Simulation summary

When CdZnSi2O6 (space group R3) is calculated with PBE, the computed lowest direct bandgap is 3.253 eV.
When matlockite-type CaHBr (+2% equibiaxial strain in (001)) is calculated with r²SCAN+D3(BJ), the volume per atom is 19 A^3/atom. Experimentally, unstrained CaHBr (P4/nmm) has a volume of 19.62 Å³/atom (diffraction).